Calculated properties

crystal & symmetry & case & experiment & functional & remark & volume [Å³/atom] \\
\hline
TiVSi (titanium vanadium silicide) & P4/nmm & ε_[100] = -2%, uniaxial & - & DFT-PBEsol & - & 14.1 \\
Mg$_4$PdAl intermetallic & I422 & - & - & PET-OMat-S (machine-learned potential) & - & 19.9 \\
HgF (mercury fluoride) & I4/mmm & - & volume 18.25 Å³/atom (diffraction) & rVV10 & - & 18.9 \\
TiO$_2$-II & - & under biaxial strain of -1.5% in the (001) plane & unstrained TiO2 (P42/mnm): volume 10.40 Å³/atom (diffraction) & MACE-MPA-0 (machine-learned potential) & - & 10.4 \\
Ca$_3$Zn$_5$S$_5$Se$_3$ & P3m1 & - & - & DFT-r2SCAN & - & 24.7 \\
MgZn2Se3 & P31m & - & - & AM05 & - & 23.8 \\
RaAu2I6 & I4/mmm & - & - & HSEsol & doubtful: the cell's symmetry or starting geometry may have kept it from a lower structure & 36.7 \\
Sr2H2O2ClBr & P3m1 & - & - & DFT-PBEsol & - & 18.7 \\
Zn5GaSn & P4/mmm & - & - & r2SCAN+SOC & - & 17.7 \\
Sn$_2$F$_3$Br & Cmcm & - & - & r2SCAN+SOC & - & 21.6 \\
3R beta-CuCNS & - & - & CuCNS (Pbca): volume 16.53 Å³/atom (diffraction) & DFT-PBEsol & - & 16.6 \\
W$_2$Cr$_3$Fe intermetallic & Amm2 & - & - & DFT-r2SCAN & - & 13.0 \\
Cu$_2$VTeS$_3$ & Cm & under biaxial strain of +1.5% in the (001) plane & - & rVV10 & - & 23.0 \\
In$_2$GaBSb$_2$P$_2$ & Pmm2 & - & - & DFT-PBEsol & - & 23.9 \\
monoclinic Ba$_2$BiSbO$_6$ & - & ε_[100] = +2%, uniaxial & unstrained Ba2BiSbO6 (C2/m): volume 15.54 Å³/atom (diffraction) & r2SCAN+D3(BJ)-ATM+SOC & - & 15.8 \\
CrBiO4 & C2/c & - & - & DFT-r2SCAN & - & 12.6 \\
Mo & Pm-3n & - & Mo (Im-3m): volume 15.58 Å³/atom (diffraction) & DFT-r2SCAN & - & 15.9 \\
Y$_2$CrN (yttrium chromium nitride) & R-3m & under biaxial strain of -1.5% in the (0001) plane & - & MS-B86bl & - & 20.2 \\
Zr$_2$Bi intermetallic & I4/mmm & - & - & PET-MAD-S 1.6 (machine-learned potential) & - & 24.0 \\
Al$_3$Ga$_2$N$_4$As & R3m & - & - & DFT-r2SCAN & - & 13.3 \\
Ga$_8$P$_7$As & R3m & - & - & PET-OMAD-S (machine-learned potential) & - & 20.4 \\
HfTiWSn & P4mm & - & - & DFT (LDA) & - & 17.7 \\
TiSnS$_3$Se & C2/m & - & - & DFT-PBEsol & - & 21.8 \\
BaMg$_2$Zn$_2$ intermetallic & Cmmm & - & - & PET-OMat-S (machine-learned potential) & - & 26.5 \\